Computed values

Crystal  Symmetry  System  Method  Remark  Result  lab value
Al1 Cu4 Zn1  C2/m, no. 12  -  r2SCAN  doubtful: it relaxed to a cell whose proportions differ from the given one's by over 8%  bulk modulus 145 GPa  -
Mo1 V1 Zr1  P3m1, no. 156  -  HSE06  -  lowest optical phonon at the zone centre (negative if imaginary) 171.6 cm⁻¹  -
ε-InSe  P-6m2, no. 187  +2.25% shear deformation between [1-100] and [0001]  rVV10  without LO-TO splitting  highest zone-center phonon 211 cm-1  unstrained InSe (P-6m2): highest zone-centre phonon 226 cm⁻¹ (Raman scattering)
O3 Sr1 Ti1  R3c, no. 161  -  evGW0@r2SCAN  -  calculated band gap 4.08 eV  O3 Sr1 Ti1 (perovskite): band gap 3.2 eV (n-type anode, band-gap light photon energy)
As1 O5 Ta1  P4/nmm, no. 129  -  HSE06  -  calculated band gap 5.58 eV  -
F6 Li1 Rb1 Te1  P312, no. 149  -  PET-MAD-S 1.6 (machine-learned potential)  without LO-TO splitting  highest zone-center phonon 524 cm-1  -
Au2Ag8InSb  C2/m  -  r2SCAN  -  formation energy -0.03 eV/atom  -
In1 Y2 Zn1  P4/mmm, no. 123  +2.4% [001] uniaxial strain, lateral dimensions fixed  HSE06  without LO-TO splitting  highest zone-center phonon 146 cm-1  -